Simulation summary

## Sc₆Ni₃PtCu₆ in P6̄, no. 174
GGA-PBEsol results
formation enthalpy: -0.38 eV per atom

## (112̄0) ZrNiSi surface in P6₃mc, no. 186, film 4.0 angstroms in thickness
GGA-PBEsol results
near-Fermi-level density of states (DOS, window half-width ≈ 0.2 eV): 0.893 states/eV per atom

## In₂Po₅ in C2/m, no. 12
DFT-LDA results
remark: without LO-TO splitting
highest phonon wavenumber at q = 0 (without LO–TO splitting): 170 cm-1

## CdP₂ (cadmium diphosphide) in Pna2₁, no. 33, Pt replacing P (site 1 of 2), site fraction 1/32
r2SCAN+SOC results
calculated largest gap near EF: 1.034 eV
calculated HOMO-LUMO energy gap ΔEHL: 0.000 eV
experiment: undoped CdP2 (P43212): band gap 2.02 eV (single crystal, 293 K)

## Ga₄BNP₄ in Cm, no. 8
GGA-PBEsol results
B0: 106 GPa

## VW2Si6 in I4/mmm, (110) surface, 6.7 Å film
PET-MAD-S 1.6 (machine-learned potential) results
E_surf: 2.37 J m⁻²

## ordered AlAs₀.₈Sb₀.₂ in Imm2, no. 44, neutral As vacancy defect (site 1 of 2), 30-atom supercell
r²SCAN results
total magnetization of the cell: 1 μ_B
highest spin moment of any atom: 0.108 μ_B

## Hf₅NbIn₂ in C2/m, no. 12, Zn replacing In, site fraction 1/8
r²SCAN results
cell parameter a: 6.167 angstrom
lattice parameter b: 6.166 angstrom
lattice parameter c: 9.515 angstrom
average distance from the impurity site to the 12 nearest atoms: 3.103 angstrom
relative change in volume per atom: -1.018 %

## TaSiC2 in P-4m2
r²SCAN results
cell parameter a: 3.231 angstrom
lattice parameter c: 9.357 angstrom

## HgZn₄STe₄ in Cm, no. 8, neutral Zn vacancy defect (next to 4 Te), 30-atom supercell
r²SCAN results
mean outward displacement of first-shell atoms from the defect site: -0.159 angstrom
maximum host-atom displacement: 0.269 angstrom

## Sn7Si in P-4m2
r²SCAN results
cell parameter a: 4.537 angstrom
lattice parameter c: 12.89 angstrom
density ρ: 5.375 g/cm3
avg. NN distance rNN: 2.765 angstrom
mean Si–neighbor distance (4 nearest neighbors): 2.677 angstrom

## Zn₂Sn₂PSb₃ in C2, no. 5
HSE results
calculated largest gap near EF: 0.602 eV
calculated HOMO-LUMO energy gap ΔEHL: 0.602 eV

## (1 0 0) Ta₅Mo₂ surface in I4/mmm, no. 139, film 6.4 angstroms in thickness
r2SCAN+SOC results
near-Fermi-level density of states (DOS, window half-width ≈ 0.2 eV): 0.867 states/eV per atom

## In₃SnBi in C2/m, no. 12
GGA-PBEsol results
remark: doubtful
near-Fermi-level density of states (DOS, window half-width ≈ 0.4 eV): 0.455 states/eV per atom

## (101̄0) Y₃NiGa₃Si₂ surface in P6̄2m, no. 189, film 5.9 angstroms in thickness
PET-OMat-S (machine-learned potential) results
E_surf: 1.08 J m⁻²

## Ca₂Au₂Al, slab model of the (100) surface, film thickness ~15 Å, plane indexed on the ordered lattice, Ag replacing the outermost Au atoms
HSE results
near-Fermi-level density of states (DOS, window half-width ≈ 0.2 eV): 0.429 states/eV per atom

## (101̄1) Co₃Al₄ surface in R3̄m, no. 166, film 10.2 angstroms in thickness
r²SCAN results
E_vac − EF: 4.08 eV

## LaRhAsO in P4/nmm, no. 129, Si replacing As, site fraction 1/8
SevenNet-0 (machine-learned potential) results
energy of substitution: 0.46 eV

## (1 0 0) RbLiZnO₂ surface in C2/m, no. 12, film 14.3 angstroms in thickness
HSE03 results
calculated bandgap energy: 2.59 eV

## V₂TiMoO₈ in Immm, no. 71, N replacing O (next to 1 Mo, 1 Ti and 1 V), site fraction 1/24
HSE results
near-Fermi-level density of states (DOS, window half-width ≈ 0.4 eV): 0.073 states/eV per atom
near-EF spin polarization: 99.90 %
total magnetization of the cell: 11 μ_B
highest spin moment of any atom: 1.503 μ_B

## Ti2Co4Al3 in P-3m1
HSE results
near-Fermi-level density of states (DOS, window half-width ≈ 0.4 eV): 0.290 states/eV per atom
near-EF spin polarization: 42.32 %
highest spin moment of any atom: 1.615 μ_B

## Ca2Pt4CuSi3 in P-4m2, neutral Cu-on-Pt antisite (site 3 of 3), 30-atom cell
r2SCAN+SOC results
near-Fermi-level density of states (DOS, window half-width ≈ 0.4 eV): 0.476 states/eV per atom

## (112̄0) HgZn₃S₃Se surface in R3m, no. 160, film 9.8 angstroms in thickness
r2SCAN+SOC results
remark: doubtful: it includes the strain energy of another functional's geometry
E_surf: 0.37 J m⁻²

## Ta₂Nb₂AsP₇ in P1, no. 1
GGA-PBEsol results
isotropic aggregate VS: 3.922 km s⁻¹
θD from the mean sound velocity: 514.5 K

## (0 1 0) Mg₂CdZnSe₄ surface in Cm, no. 8, film 10.4 angstroms in thickness
HISS results
remark: doubtful: it includes the strain energy of another functional's geometry
E_surf: 0.40 J m⁻²

## CaZrO3, (010) film, about 10 Å thick (on the ordered crystal's own axes)
r²SCAN results
IP: 3.20 eV

## (1 0 1) Ca₅PdAg₄ surface in P4/mmm, no. 123, film 10.6 angstroms in thickness
GGA-PBEsol results
E_surf: 0.85 J m⁻²

## SrCa₂Pt₉ in R3̄m, no. 166, Ta replacing Sr, site fraction 1/4
r²SCAN results
cell parameter a: 5.409 angstrom
lattice parameter c: 26.41 angstrom
average distance from the impurity site to the 20 nearest atoms: 3.435 angstrom
relative change in volume per atom: 0.000 %

## Ti₅C₄O in R3̄m, no. 166, P replacing C (site 1 of 2), site fraction 1/16
r²SCAN results
cell parameter a: 3.085 angstrom
lattice parameter c: 37.75 angstrom
average distance from the impurity site to the 6 nearest atoms: 2.327 angstrom
relative change in volume per atom: 2.607 %

## (112̄0) CdZn₂Se₃ surface in P3m1, no. 156, film 8.2 angstroms in thickness
GGA-PBEsol results
E_surf: 0.34 J m⁻²

## VNi₁₄Ga in P4/mmm, no. 123, Pd replacing Ni (site 1 of 5), site fraction 1/28
SevenNet-l3i5 (machine-learned potential) results
energy of substitution: 0.13 eV

## Ca3Cu2O4Br2 in I4/mmm, sheet, 1 layer
DFT-LDA results
remark: doubtful
E_vac − EF: 6.08 eV